DFT results

CaCu4In2Sn intermetallic [R-3m, #166] was studied in DFT (PBEsol), where its c33 equals 61.36 GPa, its c44 equals 4.76 GPa, its ν_VRH equals 0.406, its aggregate compressional wave velocity V_P equals 3.240 km/s, its transverse acoustic velocity v_T in polycrystalline form equals 1.290 km/s and its θ_D from elastic constants equals 163.3 K.
the nickel cadmium arsenide Ni5CdAs [P4/mmm, #123] was studied in PET-OMat-S (machine-learned potential), where its wavenumber of the lowest-lying optical phonon at the Brillouin zone centre (negative if imaginary) equals 91.85 cm⁻¹.
Al8N2P4SbAs [Amm2] (-2.25% uniaxial strain along [001], other dimensions held) was studied in M11-L, where its theoretical minimum direct band gap equals 0.402 eV.
Within DFT (PBEsol), LaTaN2O [P3_221, #154] is found to have an orientationally averaged effective hole mass (harmonic average) of 1.120 m_e, a modulus of rigidity (Hill average) of 109.9 GPa, an E_VRH of 282.4 GPa, a median optical transition energy of 4.625 eV and a structural energy difference relative to the Fmmm form of -20.97 meV per atom.
Within HSE06+D3(BJ), C7H5Br2NO2 [P-1, #2] (-1.5% uniaxial strain along [001]) is found to have a mean atomic volume of 12.2 Å3/atom. In the lab, unstrained C7H5Br2NO2 (P-1) shows a volume of 12.35 Å³/atom (293 K, diffraction).
GaBN2 [P-6m2] was studied in r2SCAN+rVV10, where its a-axis lattice constant equals 2.926 Å, its D_calc equals 3.604 g/cc and its mean nearest-neighbour distance equals 1.689 Å.
Within SevenNet-l3i5 (machine-learned potential), ordered GeS0.25Se0.25Te0.5 [P4/mmm, #123] is found to have a mean atomic volume of 24.5 Å3/atom.
Cs2KSnOF5 [I4mm, #107] (-2.4% uniaxial strain along [110]) was studied in CHGNet 0.3.0+D3(BJ) (machine-learned potential), where its mean atomic volume equals 19.8 Å3/atom.
Within hybrid DFT (HSE06), Ba2SrCdTe4 [Cmmm] is found to have a ΔE vs. P2/m order of 40.93 meV per atom.
Co6PtNi intermetallic [C2/m, #12] was studied in hybrid DFT (HSE06) (remark: doubtful: it includes the strain energy of another functional's geometry), where its formation enthalpy equals -0.16 eV per atom.
Within PET-OMat-S (machine-learned potential), RhIn2 intermetallic [Pnma, #62] (remark: doubtful: it relaxed to a cell whose proportions differ from the given one's by over 8%) is found to have a formation enthalpy of -0.30 eV per atom.
Pt5NiAs [P4/mmm] was studied in DFT (PBEsol), where its D_calc equals 17.31 g/cc, its mean nearest-neighbour distance equals 2.590 Å, its a-axis lattice constant equals 3.850 Å, its lattice constant c equals 7.179 Å and its mean distance d_avg of the 8 nearest atoms from the As site equals 2.536 Å.
Within DFT (r2SCAN), the zirconium iridium silicide ZrIrSi [Pnma, #62] is found to have a bulk modulus B_0 of 215 GPa.
Within BEEF-vdW, the yttrium tin nitride Y4SnN5 [I4/m, #87] is found to have a formation enthalpy of -1.25 eV per atom.
Within HSE06+D3(BJ), C6H8Al2O4 [P-1] (+1% uniaxial strain along [001]) is found to have a m_e* of 0.78 m_e.
TiSOCl6 [P-1] (-2% biaxial strain in the (001) plane) was studied in SOGGA11 (remark: doubtful), where its m_e* equals 3.34 m_e.
Within DFT (r2SCAN), Hf3Mo2C2N3 [R3m] (at 5 GPa) is found to have an a-axis lattice constant of 3.212 Å, a lattice constant c of 37.77 Å, a D_calc of 11.71 g/cc, a mean nearest-neighbour distance of 2.186 Å, a distance from nitrogen to the closest atom in its first coordination shell of 2.182 Å and a longest N–neighbour distance in the first coordination sphere of 2.447 Å.
Hf5TaNbC3 [P3m1] was studied in HSE12, where its density of electronic states g(E) within roughly 0.2 eV on either side of the Fermi level equals 0.289 states/eV per atom.
ordered HgS0.25Se0.5Te0.25 [R3m, #160] (+1.5% biaxial strain in the (10-10) plane, other dimensions held) was studied in SevenNet-0 (machine-learned potential), where its E_strained − E_unstrained equals 3.745 meV per atom and its mean in-plane normal stress in the tension-positive convention equals 1.237 GPa.
NbGa intermetallic [Pnma, #62] was studied in hybrid DFT (HSE06), where its theoretical bandgap energy equals 0.00 eV.
Ag4Ni5 intermetallic [I4/mmm, #139] was studied in EAM (force field), where its wavenumber of the lowest-lying optical phonon at the Brillouin zone centre (negative if imaginary) equals 53.72 cm⁻¹.
Within hybrid DFT (HSE06), VPt2S6 [R-3] (spins alternating (0001) planes) (remark: doubtful: it includes the strain energy of another functional's geometry) is found to have a ΔE with respect to the FM-initialized state of -9.04 meV per V atom.
Within DFT (r2SCAN), 36H-SiC [P3m1] (-2.25% biaxial strain in the (0001) plane, other dimensions held) is found to have a m_e* of 0.52 m_e. Measurements on unstrained SiC (phase not stated) find an electron mass of 0.6 m_e.
Within DFT (PBEsol), the iron nickel boride Fe2NiB [Pnma, #62] (+3% shear strain between [001] and [100]) is found to have a density of electronic states g(E) within roughly 0.4 eV on either side of the Fermi level of 0.882 states/eV per atom, a spin polarization ratio near the Fermi energy of -13.94 %, a maximum spin magnetic moment on a single atom of 1.846 μ_B, an E_strained − E_unstrained of 2.724 meV per atom and a shear component of the stress tensor of 3.136 GPa.
Co2PtNi [Pmmm] was studied in DFT (r2SCAN) (remark: without LO-TO splitting), where its top zone-centre optical mode equals 251 cm⁻¹.
Within HSE06+D3, Bi3S3O2 [I4/mmm, #139] is found to have a mean atomic volume of 20.4 Å3/atom. As measured, it has a volume of 20.31 Å³/atom (diffraction).
CoPd5 intermetallic [Amm2, #38] was studied in PET-OMat-S (machine-learned potential), where its wavenumber of the lowest-lying optical phonon at the Brillouin zone centre (negative if imaginary) equals 66.33 cm⁻¹.
Within DFT (PBEsol), CeNi intermetallic [R-3m, #166] is found to have a density of electronic states g(E) within roughly 0.2 eV on either side of the Fermi level of 1.805 states/eV per atom, an avg. Fermi velocity v_F of 2.490 10⁵ m/s and a structural energy difference relative to the Cmcm form of 423.1 meV per atom.
Within DFT (r2SCAN), ordered Na0.5Li0.5NbS2 [P-3m1, #164] is found to have a formation enthalpy of -1.49 eV per atom.
the palladium iridium germanide Pd3IrGe4 [C2/m, #12] was studied in DFT (r2SCAN), where its D_calc equals 10.12 g/cc, its mean nearest-neighbour distance equals 2.525 Å, its a-axis lattice constant equals 12.61 Å, its b-axis lattice constant equals 3.804 Å, its lattice constant c equals 5.551 Å and its cell angle beta (conventional cell) equals 98.70 °.
Within hybrid DFT (HSE06), Ta5Co4Mo intermetallic [P4/mmm, #123] is found to have a formation enthalpy of 0.19 eV per atom.
TiSn3SSe7 [P3m1, #156] (+1.5% biaxial strain in the (0001) plane, other dimensions held) was studied in vdW-DF-cx (remark: doubtful: the gap is so narrow that the bands may be crossed or inverted), where its theoretical minimum direct band gap equals 0.242 eV.